DFT results

| compound | space group | case | method | remark | volume [Å3/atom] | experimental value |
|---|---|---|---|---|---|---|
| tetragonal Hf2GeSi2 | P4/mbm | - | r2SCAN | - | 17.1 | - |
| trigonal NbTaBa4O9 | P3c1 | - | MACE-MPA-0 (machine-learned potential) | - | 18.1 | - |
| RhNi3Cu4 | I4/mmm | at 15 GPa | r2SCAN | - | 10.7 | - |
| Zr4GaB | P4/mcc | at 5 GPa | PET-OMat-S (machine-learned potential) | - | 17.7 | - |
| Ti3NbAl2N2 | P3m1 | - | r2SCAN | - | 13.3 | - |
| monoclinic NiPd5Ge4 | Pm | +1.5% uniaxial strain parallel to [100] | HSE06 | - | 15.4 | - |
| monoclinic ZnAgCaSi2 | C2 | - | r2SCAN | - | 18.4 | - |
| rhombohedral AlCoSr2 | R3m | - | PBEsol | - | 30.6 | - |
| hexagonal Ti2S | P63/mmc | - | PET-MAD-S 1.6 (machine-learned potential) | - | 16.1 | Ti2S (Pnnm): volume 14.72 Å³/atom (diffraction) |
| Li2SnF6 | P-31m | - | PBEsol | - | 10.8 | - |
| ZrAuSn | Pnma | - | PET-MAD-S 1.6 (machine-learned potential) | doubtful: it relaxed to a cell whose proportions differ from the given one's by over 8% | 21.0 | - |
| tetragonal AgSc2 | I4/mmm | - | r2SCAN | - | 22.0 | - |
| orthorhombic ZrAl2O5 | Cmcm | - | LDA | - | 10.9 | - |
| Sr3GeO | Pnma | - | PBEsol | - | 25.3 | volume 25.73 Å³/atom (diffraction) |
| trigonal Al2Ti6O | P-3m1 | at 9 gigapascals | vdW-DF-cx | - | 14.0 | - |
| rhombohedral GaInSc2O6 | R3 | -0.75% uniaxial strain parallel to [11-20] | r2SCAN | - | 11.5 | - |
| cubic PbNiLuLi | F-43m | under biaxial strain of +1% in the (001) plane | MS-B86bl | - | 17.6 | - |
| C32H30O8S2 | P-1 | at 1 GPa | rVV10 | - | 9.0 | C32H30O8S2 (P-1) at ambient pressure: volume 9.78 Å³/atom (100 K, diffraction) |
| trigonal In5SbS9 | P31m | - | rev-vdW-DF2 | - | 23.3 | - |
| tetragonal Ga3In2As4Sb | I-4m2 | +2% uniaxial strain parallel to [100] | PBEsol | - | 26.2 | - |
| Ag2Bi2O2SSe | P4mm | - | rev-vdW-DF2 | - | 18.4 | - |
| orthorhombic AlIn4PSb4 | Imm2 | - | PBEsol | - | 31.3 | - |
| orthorhombic Se (selenium) | C2221 | - | PET-OMat-S+D3(BJ) (machine-learned potential) | doubtful: it relaxed to a cell whose proportions differ from the given one's by over 8% | 27.4 | Se (P21/c): volume 30.28 Å³/atom (diffraction) |
| ε-oxygen (O) | - | at 6 gigapascals | LDA | - | 8.8 | - |
| triclinic BSeS | P-1 | - | LDA | - | 20.6 | - |
| hexagonal Hg5Pt | P-62m | - | PBEsol | - | 20.2 | - |
| trigonal Zn5Hg3S5Se3 | P3m1 | - | Stillinger-Weber (force field) | - | 22.7 | - |
| tetragonal SiGe4C3 | I-42m | - | HSE06 | - | 14.0 | - |
| tetragonal Pd4CrW | P4/mmm | - | PET-OMat-S (machine-learned potential) | not the ground state | 14.8 | - |
| monoclinic NiPdCoFe | P2/m | under biaxial strain of +1% in the (001) plane | WC | - | 12.1 | - |
| monoclinic SnCuYS3 | P21/m | under biaxial strain of +1.5% in the (001) plane | r2SCAN | - | 22.5 | - |
| monoclinic Co2Au2TeO6 | C2/m | under biaxial strain of +3% in the (010) plane | PBEsol | - | 14.0 | - |